Calculated properties

- KZn4Sb3O12 (R3): PBE mean atomic volume 13 Å^3/atom [experimental value: volume = 12.44 Å³/atom (293 K, diffraction)]
- MgCuGa (P$\bar{6}$2m): r2SCAN mean atomic volume 15 Å^3/atom